Calculated properties

Calculations on K9Hg5TlTe5 (P1) with HSE yield a calculated minimum direct band gap of 1.98 eV. Calculations on GaAlSb2 (I-42d) with HSE06+D3 yield a calculated minimum direct band gap of 1.63 eV, a calculated band gap including spin-orbit coupling of 1.26 eV, a volumetric mass density of 5.07 g/cm3 and an energy above the lowest-energy combination of other phases of 5 meV atom⁻¹. Calculations on CsZnScS3 (Cmcm) with HSE yield a calculated minimum direct band gap of 3.24 eV. With HSE, we obtain for pyrite-type GeO2 a calculated minimum direct band gap of 3.19 eV, a calculated band gap including spin-orbit coupling of 3.18 eV, a volumetric mass density of 6.77 g/cm3 and an energy above the lowest-energy combination of other phases of 249 meV atom⁻¹. When GeO2 (rutile, P42/mnm) is measured, the band gap is 4.68 eV. When GeO2 (α, tetragonal, P42/mnm) is measured, the density is 6.239 g/cm³ (293 K). With HSE, we obtain for TiCl2 (P6_3/mmc) a calculated minimum direct band gap of 1.36 eV. Calculations on FePtP6 (C2/m) with HSE yield a calculated minimum direct band gap of 0.58 eV. With HSE, we obtain for zinc-blende CdTe (F-43m) a calculated minimum direct band gap of 1.57 eV. In the lab, CdTe (F-43m) shows a band gap of 1.44 eV (298 K). With HSE, we obtain for Na2SO3 (P-3) a calculated minimum direct band gap of 6.72 eV. Calculations on ordered Hf0.5Zr0.5Se1.5S0.5 (P3m1) with HSE yield a calculated minimum direct band gap of 1.86 eV, a calculated band gap including spin-orbit coupling of 0.88 eV, a volumetric mass density of 5.39 g/cm3 and an energy above the lowest-energy combination of other phases of 3 meV atom⁻¹. With HSE, we obtain for IrF3 (R-3c) a calculated minimum direct band gap of 3.45 eV. With HSE, we obtain for Mg2Ti3O8 (P6_3mc) a calculated minimum direct band gap of 4.57 eV, a volumetric mass density of 3.77 g/cm3 and an energy above the lowest-energy combination of other phases of 48 meV atom⁻¹. Calculations on Mg3C4H4I6 (P-3) with HSE yield a calculated minimum direct band gap of 2.55 eV and a calculated band gap including spin-orbit coupling of 2.53 eV. With HSEsol, we obtain for Ag2AlBO4 (I-4) a calculated minimum direct band gap of 2.80 eV, a volumetric mass density of 6.22 g/cm3 and an energy above the lowest-energy combination of other phases of 70 meV atom⁻¹. With HSEsol, we obtain for Zn4SnP2S3 (I-4m2) a calculated minimum direct band gap of 2.16 eV, a calculated band gap including spin-orbit coupling of 2.14 eV and a volumetric mass density of 4.36 g/cm3. With HSE, we obtain for Y4Zr3N8 (P4_132) a calculated minimum direct band gap of 1.84 eV, a volumetric mass density of 5.80 g/cm3 and an energy above the lowest-energy combination of other phases of 43 meV atom⁻¹. With HSE, we obtain for CaYPS (Pmmn) a calculated minimum direct band gap of 1.07 eV and a calculated band gap including spin-orbit coupling of 1.01 eV. Calculations on Ru2HfGe (Fm-3m) with HSE yield a calculated minimum direct band gap of 0.59 eV, a calculated band gap including spin-orbit coupling of 0.49 eV, a volumetric mass density of 12.63 g/cm3 and an energy above the lowest-energy combination of other phases of -159 meV atom⁻¹. Calculations on Cs2Li5SbTe2 (I4/mmm) with HSE06+D3 yield a calculated minimum direct band gap of 2.01 eV, a calculated band gap including spin-orbit coupling of 1.78 eV, a volumetric mass density of 4.46 g/cm3 and an energy above the lowest-energy combination of other phases of 28 meV atom⁻¹. Calculations on CuSb(PO4)2 (C2/m) with HSE yield a calculated minimum direct band gap of 2.18 eV. With r2SCAN+rVV10, we obtain for CrV2W3O17 (P1) a calculated minimum direct band gap of 1.76 eV. Calculations on La2BeSiO2 (P6_3/mmc) with HSE yield a calculated minimum direct band gap of 1.30 eV. Calculations on InAlP2 (I-42d) with r²SCAN yield a calculated minimum direct band gap of 1.99 eV. Experiment gives In0.5Al0.5P (zincblende random alloy, F-43m) a smallest direct gap of 2.6 eV (film, low-temperature optical absorption). Calculations on Rb2PrTe2Br (P-3m1) with HSE (remark: 4f levels left out) yield a calculated minimum direct band gap of 2.90 eV. With HSE, we obtain for MgScCrS4 (Imma) a calculated minimum direct band gap of 2.67 eV.